NbLuP2I2 (space group Pm, #6), +4.5% equibiaxial strain in (100) by MACE-MPA-0+D3(BJ) (machine-learned potential) => atomic volume 30.2 Å^3/atom
Mn8Rb3O17 (space group Cm, #8) by PBE+U => atomic volume 13.0 Å^3/atom
Bi2Te3 (space group R-3m, #166) by PBE+D3 => atomic volume 34.7 Å^3/atom [experimental value: volume 33.87 Å³/atom (diffraction)]
Ru6PdNiSi4 (space group Pm) by PET-OMat-S (machine-learned potential) => atomic volume 13.1 Å^3/atom
CdSnS2 (space group R3m), -0.75% uniaxial strain along [1-100] by PET-OMAD-S+D3(BJ) (machine-learned potential) => atomic volume 24.7 Å^3/atom
ordered InP0.6As0.4 (space group Cm, #8), uniaxial [010] strain of +1.2% by PET-OMAD-S (machine-learned potential) => atomic volume 26.6 Å^3/atom
ordered LuTa0.5Nb0.5O4 (space group C222, #21), at 3 GPa by PBE => atomic volume 13.9 Å^3/atom
Ga3In3P2As4 (space group Cm, #8) by optB88-vdW => atomic volume 26.0 Å^3/atom